DFT results

Calculations on Bi3Sb3Se2STe6 (space group Cm) with MACE-MPA-0+D3(BJ) (machine-learned potential) yield a mean atomic volume of 30.7 A^3/atom.
Calculations on wurtzite GaAs (space group P63mc) with MS2 yield a mean atomic volume of 23.0 A^3/atom. Experimentally, GaAs (F-43m) has a volume of 22.59 Å³/atom (diffraction).
Calculations on rhombohedral Li₂GeWO₆ (space group R3̄, rhombohedral) with GGA-PBE yield a mean atomic volume of 9.8 A^3/atom.
Calculations on Zr2NbMn8Al (space group P3m1) with GGA-PBE yield a mean atomic volume of 13.4 A^3/atom.
With revPBE+D3(BJ), we obtain for orthorhombic Cs₂PbSnI₄Br₂ (space group Pmmm, orthorhombic) a mean atomic volume of 45.4 A^3/atom.
With PET-MAD-S 1.6 (machine-learned potential), we obtain for trigonal LaYO₃ (space group P3m1, trigonal) a mean atomic volume of 15.0 A^3/atom.
Calculations on AlBN2 (space group P3m1) with GGA-PBEsol yield a mean atomic volume of 8.2 A^3/atom.
With SevenNet-0 (machine-learned potential), we obtain for monoclinic Ge₂Sb₂Se₂Te₃ (space group Cm, monoclinic) a mean atomic volume of 31.1 A^3/atom.
Calculations on D03 Ta₃W with GGA-PBEsol yield a mean atomic volume of 17.1 A^3/atom.
Calculations on MgSn3O4 (space group Pmm2) with SevenNet-l3i5+D3(BJ) (machine-learned potential) yield a mean atomic volume of 17.5 A^3/atom.
With GGA-PBEsol, we obtain for wurtzite GaN (space group P6₃mc, hexagonal) a mean atomic volume of 11.4 A^3/atom. In experiments on it, the volume is 11.52 Å³/atom (diffraction).
Calculations on orthorhombic Ga₅P₂As₃ (space group Imm2, orthorhombic) with MACE-MPA-0 (machine-learned potential) yield a mean atomic volume of 22.5 A^3/atom.
Calculations on tetragonal Sr₂SnTiO₆ (space group P4/mmm, tetragonal) with DFT-LDA yield a mean atomic volume of 12.3 A^3/atom.
With r²SCAN, we obtain for rhombohedral Lu₄IrCuZn₂ (space group R3̄m, rhombohedral) a mean atomic volume of 19.6 A^3/atom.
Calculations on monoclinic Hf₂WTiC₄ (space group C2/m, monoclinic) with MACE-MPA-0 (machine-learned potential) yield a mean atomic volume of 11.3 A^3/atom.
Calculations on Sn3SiO8 (space group Immm) with GGA-PBEsol yield a mean atomic volume of 11.0 A^3/atom.
With PBE+D3(BJ), we obtain for TiPS3 (space group R-3) a mean atomic volume of 18.1 A^3/atom.
Calculations on monoclinic NiAgAl₂ (space group C2/m, monoclinic) with PET-OMat-S (machine-learned potential) yield a mean atomic volume of 14.6 A^3/atom.
With r²SCAN, we obtain for rhombohedral TaV₂B₆ (space group R3̄m, rhombohedral) a mean atomic volume of 8.3 A^3/atom.
Calculations on tetragonal Na₂MgSe₂ (space group P4̄m2, tetragonal) with LAK yield a mean atomic volume of 27.8 A^3/atom.
With DFT-LDA, we obtain for Hg4Te3Se (space group P-43m) a mean atomic volume of 32.3 A^3/atom.
Calculations on monoclinic TaGeSi (space group Cm, monoclinic) with GGA-PBEsol yield a mean atomic volume of 15.1 A^3/atom.
With r2SCAN+D3(BJ)-ATM, we obtain for orthorhombic Ti₂ZrNbGe₂Si₆ (space group C222, orthorhombic) a mean atomic volume of 15.0 A^3/atom.
Calculations on hcp Ge (space group P63/mmc) with DFT-LDA yield a mean atomic volume of 18.2 A^3/atom. When Ge (Fd-3m) is measured, the volume is 22.63 Å³/atom (diffraction).